Compound & Space group & Case & Theory & Remark & Result & experiment \\
\hline
monoclinic Na3BiO4 & P2/c & neutral Bi-site vacancy, simulation box of 32 atoms & r²SCAN & doubtful & largest on-site spin moment 0.822 μB & - \\
tetragonal Cu2CdTiS4 & I-42m & neutral Ti-site vacancy, simulation box of 32 atoms & GGA-PBEsol & - & average nearest-neighbor outward relaxation at the defect site -0.139 Å; maximum atomic displacement in the host lattice 0.215 Å & - \\
rhombohedral InBNP & R3m & (11-20)-oriented surface, 10.2 Å thick & HSE & - & IP 5.13 eV & - \\
orthorhombic ordered W0.5Mo0.5Se2 & Pmma & neutral Se-site vacancy (next to 1 Mo and 2 W), simulation box of 24 atoms & DFT-LDA & - & calculated widest gap in the density of states around E_F 0.418 eV; calculated ε(lowest unoccupied) − ε(highest occupied) 0.418 eV & W0.5Mo0.5Se2 (monolayer, P63/mmc): optical gap = 1.57 eV (monolayer, 300 K, photoluminescence) \\
aluminum arsenide & - & (110)-oriented surface, 4.0 Å thick & HSE06@PBE & - & calculated band gap 2.72 eV & bulk AlAs (F-43m): band gap = 2.16 eV \\
Al7AsSb6 & R3m & neutral Al vacancy (site 3 of 7), 42-atom cell, from the pure elements & DFT-LDA & doubtful: it includes the strain energy of another functional's geometry & energy of formation 3.15 eV & - \\
orthorhombic Cu3Al5 & Pmm2 & Ga-for-Al substitution (site 3 of 4), 20% Ga doping & SCAN & - & DOS within ~0.4 eV of E_F 0.308 states/eV per atom & - \\
triclinic GeSi5 & P-1 & Sn-for-Ge substitution, 1 of 4 replaced & HSE06@PBE & - & calculated widest gap in the density of states around E_F 1.060 eV; calculated ε(lowest unoccupied) − ε(highest occupied) 1.060 eV & - \\
orthorhombic Ga2AlAsSb2 & Imm2 & (010)-oriented surface, 4.3 Å thick & GGA-PBE & - & IP 4.93 eV & - \\
orthorhombic ordered KTa0.5Nb0.5O3 & Imm2 & - & PET-MAD-S 1.6 (machine-learned potential) & - & maximum phonon frequency at Γ (simulation cell) 867.0 cm-1; formation energy referenced to the Amm2 phases of KNbO3 and KTaO3 3.359 meV atom⁻¹ & - \\
AgIO3 & P63 & - & GGA-PBE & - & crystallographic density D_x 5.222 g/cm³; mean nearest-neighbor separation 1.970 Å; lattice parameter along the a axis 6.008 Å; c-axis lattice parameter 5.754 Å; mean Ag–neighbor distance (6 nearest neighbors) 2.511 Å & AgIO3 (orthorhombic, Pca21): density = 5.89 g/cm³ \\
ordered Al0.25In0.75Se & - & Zn-for-In substitution (site 2 of 3) in a sheet, 1 of 9 replaced & r²SCAN & - & work function 5.60 eV & - \\
rhombohedral Ta2VB6 & R-3m & Nb-for-vanadium substitution, 1 of 4 replaced & r²SCAN & - & substitution energy E_sub -0.08 eV & - \\
CdI2-type magnesium bromide & - & - & DFT-LDA & - & calculated band gap 4.04 eV & band gap = 8.2 eV \\
tetragonal SrAuSi3 & I4mm & neutral Si-site vacancy (5-fold site), +0.75% biaxial strain in the (001) plane of the ordered structure, 25-atom supercell, referenced to the pure elements & GGA-PBEsol & - & energy of formation 1.56 eV & - \\
rhombohedral ordered In0.5Al0.5P0.5Sb0.5 & R3m & (11-20)-oriented surface, 8.5 Å thick & HSE06@PBE & - & calculated lowest direct bandgap 1.723 eV & - \\